When CaGa2O4 (Pna21) is measured, the volume is 12.69 Å³/atom (diffraction). With r2SCAN meta-GGA, we obtain for the calcium gallium oxide CaGa2O4 (Pna2_1) an average volume per atom of 13.0 Å³ per atom.

Calculations on the (110) surface of BeVF4 (Cmcm) with r2SCAN+rVV10 yield an ionisation energy of 4.20 eV.

With r2SCAN+U, we obtain for CrMoSiO6 (P4_2nm) a bulk elastic modulus of 269 GPa.

Calculations on a (102)-oriented surface of niobium ruthenium boride NbRuB2 (Pmc2_1) with DFT (PBEsol) yield a specific surface energy of 2.40 J/m².

Calculations on the thulium yttrium oxide Tm3YO6 (Ia-3) with HSE06 hybrid DFT (remark: 4f levels left out) yield a calculated minimum direct energy gap of 5.73 eV and a calculated band gap including spin-orbit coupling of 5.69 eV.

Calculations on Ga3AsSe3 (R3m) with r2SCAN+rVV10 yield a bulk elastic modulus of 53 GPa.

Calculations on LiMg5B10C2 (Amm2) (spin-orbit: if heavy) with linear response in r2SCAN yield an electron-phonon coupling parameter λ_el-ph of 0.40.

With Boltzmann equation in the hybrid HSE06, we obtain for CrF2 (P21/c) (temperature: 300) (remark: without scattering by spins) a HSE06-BTE ⟨κ_l⟩ at 300 K of 5.52 W/mK, a min. principal κ_L (300 K, BTE, HSE06) of 2.00 W/mK and a lattice thermal conductivity anisotropy ratio κ_max/κ_min at 300 K (BTE, HSE06) of 4.88.

With r2SCAN, intrinsic part, bands filled at 300 K, we obtain for AuSb4Te7 (P-3m1) an unconventional spin Hall conductivity (r²SCAN, spin polarisation along the spin flow) of 93 ħ/e S/cm and a spin Hall conductivity (r2SCAN) of 104 ħ/e S/cm.

With r2SCAN meta-GGA, we obtain for CoRu3Sb9Te3 (R-3) a net spin moment of 0.00 μB per atom.

With r2SCAN meta-GGA, we obtain for the (010) surface of AlCrP2O2N4 (Cm) a specific surface energy of 2.37 J/m².

Calculations on the zinc beryllium sulfide ZnBe2S3 (Imm2) (temperature: 300) with r2SCAN meta-GGA yield a c-axis κ_lat at 300 K from first-principles Boltzmann transport (r²SCAN) of 26.68 W/mK.